Simulation summary

Within DFT-r2SCAN, Sc3V2Si3 in No. 193 is found to have a theoretical VBM–CBM gap of 0.0 eV.
KOH in No. 14 was studied in DFT-r2SCAN, where its average volume per atom equals 14 A^3/atom. Experimentally, KOH (P21/c) has a volume of 14.04 Å³/atom (diffraction).
Within DFT-r2SCAN, the (100) facet of V3CrRe5Al in No. 139 (nonmagnetic calculation) is found to have a surface energy per unit area of 3.2 J/m2.
LaYCoAlO6 in P21 was studied in DFT-r2SCAN, where its density equals 6.42 g/cm3, its decomposition energy ΔEd (compound minus competing phases) equals 33 meV/atom and its cohesive energy equals 6.42 eV/atom.
Within the study of doping limits (r2SCAN, against HSE06's band edges), Cs11TlBi4O12 in No. 146 is found to have an EC − EF at the n-type doping limit of 1.05 eV.
omeiite (OsAs2) in No. 58 was studied in DFT-HSE06, where its theoretical smallest valence-to-conduction band separation at the same k-point equals 1.59 eV and its theoretical energy gap including spin-orbit interaction equals 1.21 eV. In the lab, OsAs2 (Pnnm) shows an optical gap of 0.9 eV (300 K, direct).
Within DFT-HSE06, K2Mg2AsP in P4mm is found to have a theoretical VBM–CBM gap of 2.2 eV.
Zr4Tl2C3 in R-3m was studied in DFT-r2SCAN, where its average volume per atom equals 17 A^3/atom.
Within r2SCAN+rVV10, Bi31TcAs16S32 in Pm is found to have a shear modulus of elasticity of 21 GPa and an E of 54 GPa.
Within DFT-r2SCAN, LaW6N9 in P-62m is found to have an average volume per atom of 12 A^3/atom.
AlP in No. 185 was studied in DFT-r2SCAN, where its average volume per atom equals 31 A^3/atom.
Ti4AlSn2N2 in No. 187 was studied in DFT-r2SCAN, where its magnetic moment per atom equals 0.0 Bohr magnetons per atom.
GdBi15O16(SO3)8 in No. 1 was studied in DFT-r2SCAN, where its average volume per atom equals 14 A^3/atom.
KNa10Al11O22 in No. 8 was studied in DFT-HSE06, where its theoretical smallest valence-to-conduction band separation at the same k-point equals 4.54 eV.
Within DFT-r2SCAN, ZnAlAsS in No. 9 is found to have an average volume per atom of 21 A^3/atom.
K3ScBr6 in No. 148 was studied in r2SCAN+rVV10, where its density equals 3.08 g/cm3, its decomposition energy ΔEd (compound minus competing phases) equals 31 meV/atom and its cohesive energy equals 3.56 eV/atom.